DFT results

| Crystal | Space group | Case | Method | Remark | Result | lab value |
|---|---|---|---|---|---|---|
| ZrMoCS | P-6m2 | on the lattice of TiMoCS | PW91 | - | density of states within about 0.2 eV of the Fermi level 0.440 states/eV per atom | - |
| trigonal Ga2InScO6 | P-3m1 | shear strain of +1.5% between the [0001] and [1-100] directions | DFT (LDA) | - | hole mass (harmonic mean over directions) 2.076 m_e | - |
| orthorhombic AlB2N3 | Amm2 | - | rev-vdW-DF2 | - | lattice constant a 6.320 Å; lattice constant b 2.674 Å; lattice constant c 14.39 Å; density 2.475 g/cm³; mean distance to the nearest neighbour 1.496 Å; shortest distance from Al to its first shell of neighbours 1.726 Å | - |
| GaIn3Te4 | - | two-dimensional crystal | HSE06@PBE | - | electron affinity 3.94 eV | - |
| trigonal Al2PAs | P3m1 | - | GW (G0W0@PBEsol) | - | calculated band gap 2.26 eV | - |
| tetragonal Cs2BrI | P4/mmm | - | DFT-PBE | - | shear modulus (Hill average) 5.66 GPa; Young's modulus (Hill average) 14.48 GPa; elastic constant C11 23.90 GPa; elastic constant C12 4.31 GPa; elastic constant C13 4.55 GPa | - |
| tetragonal LuNaO2 | I41/amd | - | DFT-PBE | without LO-TO splitting | highest zone-center phonon 432 cm⁻¹ | - |
| trigonal AlGaNAs | P3m1 | biaxial ε∥ = -0.8%, (0001) plane | DFT-PBEsol | - | volume 15.9 Å³ per atom | - |
| zinc-blende ZnS | F-43m | +2.4% shear strain between [001] and [110] | GW (G0W0@PBE) | - | calculated smallest direct gap 3.296 eV | unstrained ZnS (zincblende, F-43m): band gap 3.8 eV (direct) |
| hexagonal MoTiN2 | P-6m2 | at 6 GPa | DFT-PBE | - | density of states within about 0.2 eV of the Fermi level 0.342 states/eV per atom; mean Fermi velocity 2.068 10⁵ m/s | - |
| trigonal AlGaAg2O4 | P-3m1 | - | DFT-PBEsol | - | calculated smallest direct gap 2.263 eV | - |
| bcc antimony | - | - | PET-OMat-S (machine-learned potential) | - | volume 27.3 Å³ per atom | Sb (R-3m): volume 30.21 Å³/atom (299 K, diffraction) |